Computed values

Compound, Symmetry, System, Method, Remark, Result, observed
cubic BAs, F-43m, -0.5% biaxial strain in the (001) plane, GFN1-xTB (tight binding), -, E_strained − E_unstrained 0.676 meV atom⁻¹; mean biaxial stress (tension positive) -1.657 GPa, -
Pd2LaGe2, I4/mmm, -, r2SCAN+rVV10, -, formation enthalpy -0.90 eV/atom, -
Mo2WTa2, I4mm, (001)-plane biaxial strain: +1.5%, DFT (PBE), -, electronic density of states near the Fermi level (within about 0.2 eV) 0.519 states/eV per atom; E_strained − E_unstrained 10.34 meV atom⁻¹; mean biaxial stress (tension positive) 6.503 GPa, -
WTaSe4, P-3m1, uniaxially strained by +0.8% along [1-100], PBE+D3(BJ), -, calculated band-gap energy 0.00 eV, -
NiCo4Fe5, R-3m, -, MACE-MPA-0 (machine-learned potential), -, Voigt–Reuss–Hill shear modulus 92.12 GPa; isotropic Young's modulus in the Voigt–Reuss–Hill (VRH) scheme 239.5 GPa; elastic modulus C11 355.1 GPa; elastic modulus C12 136.7 GPa; elastic modulus C13 105.4 GPa; elastic modulus C33 389.4 GPa, -
Nowotny–Juza lithium zinc arsenide, -, -, MACE-MPA-0 (machine-learned potential), -, average volume per atom 17.9 Å^3/atom, -
ZB indium phosphide, -, uniaxially strained by +1% along [111], WC, -, orientationally averaged effective hole mass (harmonic average) 0.102 m_e, unstrained InP (F-43m): hole mass 0.64 m_e (weighted average)
BaBSiH, P3m1, -, PET-OMat-S (machine-learned potential), -, lowest q = 0 optical phonon frequency ν_opt (minus sign if imaginary) 171.0 cm-1, -
CuPt-ordered GaAlAs2, R3m, -, DFT (PBE), -, average volume per atom 23.8 Å^3/atom, -
Sc2InN3, P-3m1, -, MACE-MPA-0 (machine-learned potential), without LO-TO splitting, highest phonon wavenumber at q = 0 (without LO–TO splitting) 575 cm-1, -
Sn2InAuLi4, R-3m, -, DFT (PBE), -, formation enthalpy -0.38 eV/atom, -
Al16Ni6IrZr6, Fm-3m, -, DFT (PBE), -, formation enthalpy -0.68 eV/atom, -
PtTiSi, F-43m, lattice parameters set to TiNiSi values, r2SCAN meta-GGA, -, Poisson's ratio νH in the Hill approximation 0.378; aggregate compressional wave velocity VP 6.757 km/s; transverse acoustic velocity vT in polycrystalline form 2.992 km/s; elastic Debye temperature θD 415.4 K, -
vacancy-ordered double perovskite rubidium hexachlorostannate, Fm-3m, -, r2SCAN0, -, calculated band-gap energy 4.90 eV, "optical gap 4.42 eV (powder, diffuse reflectance)"
NiPdSi, P3m1, uniaxially strained by +1.5% along [1-100], r2SCAN meta-GGA, doubtful: it relaxed to a cell whose proportions differ from the given one's by over 8%, electronic density of states near the Fermi level (within about 0.2 eV) 0.397 states/eV per atom; E_strained − E_unstrained 1.169 meV atom⁻¹; stress along the uniaxial loading direction (positive for tension) 1.973 GPa, -
MnSe, P63/mmc, -, r2SCAN meta-GGA, -, Voigt–Reuss–Hill shear modulus 31.54 GPa; isotropic Young's modulus in the Voigt–Reuss–Hill (VRH) scheme 81.72 GPa; maximum site-projected spin moment 4.320 Bohr magnetons; Poisson's ratio νH in the Hill approximation 0.295; aggregate compressional wave velocity VP 4.390 km/s, -